Computed values

r2SCAN+rVV10, from the optical spectrum gives the indium niobium sulfide In<sub>3</sub>NbS<sub>2</sub> in #187 a plasma energy of the free electrons of 5.78 eV. DFT (PBEsol) gives C14 Laves phase Na2Ba in P63/mmc a logarithmic mean energy of the phonons that couple of 7.0 meV and a product of λ and the phonons' mean square energy of 13 meV². DFT (r2SCAN) gives LiNiZrN2 in P3m1 a formation energy of -0.91 eV/atom. DFT (r2SCAN) predicts that Nd<sub>8</sub>Ti<sub>9</sub>O<sub>24</sub>S<sub>6</sub> in #12 has a volume of 14.8 Å³/atom. HSE06+D3 predicts that NH<sub>4</sub>BiI<sub>4</sub> in #5 has a formation energy of -0.47 eV/atom. DFT (r2SCAN) predicts that the strontium lead sulfide SrPbS<sub>2</sub> in #166 has a density-of-states mass of the electrons of 0.36 mₑ, an electron mass in the lightest direction of 0.25 mₑ, an electron mass in the heaviest direction of 0.87 mₑ, an electrons' distance to the next band at their edge of 1.39 eV, a density-of-states mass of the holes of 0.43 mₑ and a hole mass in the lightest direction of 0.45 mₑ. DFT (r2SCAN) gives the potassium cobalt phosphide KCo<sub>2</sub>P<sub>2</sub> in #139 a formation energy of -0.58 eV/atom. r2SCAN+rVV10 gives the potassium platinum selenide K<sub>2</sub>PtSe<sub>2</sub> in #71 a lowest optical vibration at Γ of 64 cm⁻¹ and a highest vibration at Γ, with the longitudinal shift of 233 cm⁻¹. the Bethe-Salpeter equation (on r2SCAN's bands) predicts that NHF6 in #119 has a binding energy of the lowest singlet exciton by the Bethe-Salpeter equation of 2.776 eV. hybrid DFT (HSE06) predicts that CuThNTe in P4/nmm has a computed band gap of 1.89 eV. DFT (r2SCAN) gives NaSbP<sub>2</sub>S<sub>6</sub> in #7 a volume of 23.3 Å³/atom. r2SCAN+rVV10 gives hexagonal bismuth(III) phosphate a volume of 15.0 Å³/atom. In the lab, it shows a volume of 15.08 Å³/atom (diffraction). hybrid DFT (HSE06) predicts that kesterite-type copper zinc silicon selenide has a computed least direct gap of 1.93 eV. When Cu2ZnSiSe4 (wurtz-stannite, Pmn21) is measured, the smallest direct gap is 2.35 eV (300 K). r2SCAN+rVV10 predicts that the lanthanum thorium tin carbide La<sub>2</sub>Th<sub>3</sub>Sn<sub>3</sub>C in #193 has a largest atomic moment of 0.14 μB, a magnetisation of 0.03 T, a size of the spin polarisation at Fermi level of 5 % and a lead of parallel spins over the best other order of 6 meV per magnetic atom. DFT (r2SCAN) gives the beryllium hafnium fluoride BeHfF<sub>6</sub> in #15 a static dielectric constant of 5.4. DFT (r2SCAN) predicts that the Pd-Nb-In compound Pd<sub>2</sub>NbIn in #225 has a formation energy of -0.36 eV/atom.